{"formula": "BaK2S2", "sg": "I4/mmm, No. 139", "xc": "HSE06", "formation energy [eV/atom]": -1.25}
{"formula": "BaLiN", "sg": "P42/mmc, No. 131", "xc": "HSE06", "remark": "doubtful: it includes the strain energy of another functional's geometry", "formation energy [eV/atom]": -0.39}
{"formula": "SnWTa2Se8", "sg": "P3m1, No. 156", "xc": "LDA", "formation energy [eV/atom]": -0.53}
{"formula": "Au5Sc", "sg": "P4/mmm, No. 123", "xc": "optB88-vdW", "formation energy [eV/atom]": -0.42}
{"formula": "Ga4AlNSb4", "sg": "R3m", "xc": "TPSS", "remark": "doubtful: it includes the strain energy of another functional's geometry", "formation energy [eV/atom]": 0.09}
{"formula": "MgGa2", "sg": "P-62m", "experimental value": "MgGa2 (phase not stated): formation enthalpy = -34.2 kJ/mol, or -0.11815 eV/atom (referred to solid Mg and solid Ga)", "xc": "rev-vdW-DF2", "remark": "doubtful: it includes the strain energy of another functional's geometry", "formation energy [eV/atom]": -0.02}
{"formula": "Tl2LaAcSe3S", "sg": "Pm, No. 6", "xc": "HSE06", "formation energy [eV/atom]": -1.63}
{"formula": "W3Ta2Mo", "sg": "P-3m1, No. 164", "xc": "PBEsol", "formation energy [eV/atom]": -0.12}
{"formula": "Mg2Cd2Se2TeS", "sg": "P1", "xc": "SevenNet-0+D3(BJ) (machine-learned potential)", "formation energy [eV/atom]": -0.87}
{"formula": "PdTiZr2Si4", "sg": "Pm, No. 6", "xc": "LDA", "remark": "doubtful: it includes the strain energy of another functional's geometry", "formation energy [eV/atom]": -0.73}
{"formula": "InAg3Ba", "sg": "I4mm, No. 107", "xc": "LDA", "formation energy [eV/atom]": -0.21}
{"formula": "Al2C3", "sg": "C2/m, No. 12", "xc": "r2SCAN", "formation energy [eV/atom]": 0.53}
{"formula": "TaYN2", "sg": "P63/mmc, No. 194", "xc": "RPA@r²SCAN", "formation energy [eV/atom]": -1.58}
{"formula": "SnHfSr2O6", "sg": "C2/m, No. 12", "xc": "r²SCAN+rVV10", "formation energy [eV/atom]": -3.15}
{"formula": "CdMgLi2", "sg": "Fm-3m, No. 225", "xc": "r2SCAN", "formation energy [eV/atom]": -0.17}
{"formula": "AgSb3", "sg": "R-3m, No. 166", "xc": "PBEsol", "formation energy [eV/atom]": 0.08}
{"formula": "Cd4MgS3Te2", "sg": "R3m, No. 160", "xc": "r2SCAN", "formation energy [eV/atom]": -0.78}
{"formula": "SrAu3Ga2", "sg": "P6/mmm", "xc": "MS1", "formation energy [eV/atom]": -0.58}
{"formula": "WMo2C3", "sg": "Amm2", "xc": "r2SCAN", "formation energy [eV/atom]": -0.22}
{"formula": "Sn2Ge9Si", "sg": "P3m1, No. 156", "xc": "optB88-vdW", "formation energy [eV/atom]": 0.05}
{"formula": "Ga2Al5As5Sb2", "sg": "R3m", "xc": "HSE06", "remark": "doubtful: it includes the strain energy of another functional's geometry", "formation energy [eV/atom]": -0.48}
{"formula": "PbGe3", "sg": "P-4m2", "xc": "OFR2", "formation energy [eV/atom]": 0.17}
{"formula": "K2Ca2SbBi", "sg": "P4mm, No. 99", "xc": "rev-vdW-DF2", "formation energy [eV/atom]": -0.78}
{"formula": "LaGa2", "sg": "P6/mmm", "experimental value": "formation enthalpy = -208 kJ/mol (give or take 0.025, by direct synthesis calorimetry)", "xc": "vdW-DF2", "formation energy [eV/atom]": -0.58}